Computed values

Compound  Symmetry  Case  Functional  Remark  Result  experiment
In₂VF₄  I4/mmm  -  DFT-PBEsol  -  net spin moment 0.3 μB per atom  -
BaAuZn2  R3m  -  DFT-PBEsol  -  direction-averaged ρλ 14.59 10⁻¹⁶ Ω m²; (ρλ)_ab 12.40 10⁻¹⁶ Ω m²; ρ0λ along c 22.57 10⁻¹⁶ Ω m²; Poisson's ratio (Voigt–Reuss–Hill average) 0.345; longitudinal sound speed in the polycrystalline material 3.013 km s⁻¹; transverse sound velocity vt of the polycrystalline aggregate 1.466 km s⁻¹  -
SnAlPd  F4̄3m  -  PET-OMat-S (machine-learned potential)  -  average volume per atom 20 Å3/atom  -
B₃P₂Sb  Imm2  uniaxially strained by +1.2% along [100]  PBEsol+D3(BJ)  -  calculated smallest direct gap 0.781 eV  -
rock salt CdS  -  uniaxially strained by +4.5% along [001]  hybrid DFT (HSE06)  -  lowest zone-centre optic mode frequency (negative when imaginary) -64.03 1/cm  -
AlPd₂Hf  P6₃/mmc  -  DFT-PBEsol  -  lowest zone-centre optic mode frequency (negative when imaginary) 84.65 1/cm; basal-plane ρe-ph at room temperature 18.03 μΩ·cm; ρph(300 K) along c 32.49 μΩ·cm; λe-ph 0.408; electron mean free path at room temperature 6.232 nm  AlPd2Hf (Fm-3m): electron–phonon coupling constant = 0.68 (polycrystal, by McMillan's formula, inverted McMillan formula from Tc and the Debye temperature)
Cu₄Ca₂Te₃Se  Cm  external pressure of 3 GPa  GLLB-SC  -  calculated band gap 1.5 eV  -
WHf₂Sb  P4/mmm  -  DFT-PBEsol  -  lowest zone-centre optic mode frequency (negative when imaginary) 91.71 1/cm; basal-plane ρe-ph at room temperature 41.76 μΩ·cm; ρph(300 K) along c 20.11 μΩ·cm; λe-ph 0.552; electron mean free path at room temperature 3.951 nm  -
Nb₂Ta₂AsN₃  Pmm2  under biaxial strain of -1.6% in the (001) plane  MACE-MPA-0 (machine-learned potential)  doubtful: it relaxed to a cell whose proportions differ from the given one's by over 8%  strain energy 7.785 meV per atom; mean in-plane normal stress in the tension-positive convention -6.186 GPa  -
CdHgSTe  Pmm2  -  DFT-PBEsol  -  E_f -0.3 eV atom⁻¹  -
NbSiC2  P63mc  -  BEEF-vdW  -  density of states N(E) averaged over approximately EF ± 0.2 eV 0.465 states/eV per atom  -
ZnTe  P6₄22  strained +4.5% in shear between [0001] and [11̄00]  DFT (r2SCAN)  without LO-TO splitting  highest-frequency Γ mode without LO–TO splitting 200 1/cm  unstrained ZnTe (zinc blende, F-43m): highest zone-centre phonon = 177 cm⁻¹ (single crystal, 300 K, off-resonance Raman)
Ga₄Co₃V  P4/mmm  -  DFT (LDA)  doubtful: it includes the strain energy of another functional's geometry  E_f -0.3 eV atom⁻¹  -
CuSiSO₂  Pmc2₁  external pressure of 4 GPa  rVV10  doubtful: the k-mesh, or the interpolation on it, may be too coarse  maximum atom-resolved spin moment 0.226 Bohr magnetons  -
VYO₄  Cmcm  -  hybrid DFT (HSE06)  -  calculated smallest direct gap 4.843 eV  VYO4 (I41/amd): band gap = 3.7 eV (phosphor host, Eu activated)
ZnFeBaF₆  P312  -  hybrid DFT (HSE06)  -  density 4.294 g cm⁻³; average nearest-neighbor distance 2.110 Å; lattice parameter a 5.497 Å; c 5.506 Å; mean Fe-site bond distance (CN = 6) 2.080 Å  -
CaH₂  P4₂/mnm  -  HSE12  -  calculated smallest direct gap 4.444 eV  -
Zn₃RuY₄  P4/mmm  -  PET-OMat-S (machine-learned potential)  -  average volume per atom 22 Å3/atom  -
Ba₄PI₄Br  C2/m  under biaxial strain of +1.6% in the (100) plane, other dimensions fixed  DFT-PBEsol  -  lowest zone-centre optic mode frequency (negative when imaginary) 16.65 1/cm; mean clamped-ion dielectric constant 4.173; static refractive index n(0) averaged over directions 2.043  -
SnNbHf  I4mm  -  DFT-PBEsol  -  bulk modulus B0 142 GPa  -
Hg₃MgS₄  P3m1  -  hybrid DFT (HSE06)  -  density 6.225 g cm⁻³; average nearest-neighbor distance 2.523 Å; lattice parameter a 4.152 Å; c 13.48 Å; mean Hg-site bond distance (CN = 4) 2.556 Å  -
V₂TiBaO₈  P3̄m1  -  PET-OMAD-S (machine-learned potential)  without LO-TO splitting  highest-frequency Γ mode without LO–TO splitting 956 1/cm  -
Cs2NaP  P63/mmc  -  SevenNet-l3i5 (machine-learned potential)  -  C44 9.75 GPa; highest Γ-point phonon frequency of the simulation cell 180.1 1/cm; Poisson's ratio (Voigt–Reuss–Hill average) 0.258; longitudinal sound speed in the polycrystalline material 2.868 km s⁻¹; transverse sound velocity vt of the polycrystalline aggregate 1.637 km s⁻¹; Debye temperature (elastic) 160.0 K  -
hexagonal CdTe  -  under biaxial strain of -0.75% in the (112̄0) plane  DFT-PBEsol  -  average volume per atom 34 Å3/atom  unstrained CdTe (F-43m): volume = 34.01 Å³/atom (diffraction)
HgCdSeTe  R3m  under biaxial strain of +1% in the (0001) plane  Stillinger-Weber (force field)  without LO-TO splitting  highest-frequency Γ mode without LO–TO splitting 236 1/cm  -
Pb₂La₄Ca₂ON  I4/mmm  -  DFT-PBEsol  -  average volume per atom 25 Å3/atom  -
Sc3InAl2N6  P3m1  -  GW (G0W0 from HSE06)  -  calculated smallest direct gap 2.731 eV  -
SnZn₂SiSb₂P₂  P1  -  DFT (LDA)  -  me* 0.30 m_0  -
MoV₅  P3̄m1  -  HISS  doubtful: it relaxed to a cell whose proportions differ from the given one's by over 8%  density of states N(E) averaged over approximately EF ± 0.2 eV 0.879 states/eV per atom  -
OsNb₁₁  Immm  external pressure of 6 GPa  DFT-PBEsol  -  density of states N(E) averaged over approximately EF ± 0.4 eV 1.037 states/eV per atom  -
Cd5Cu  P-3m1  -  LDA (VWN)  -  calculated band gap 0.0 eV  -
NbSc₂KO₆  R3  -  r2SCAN+D3(BJ)  -  calculated band gap 3.9 eV  -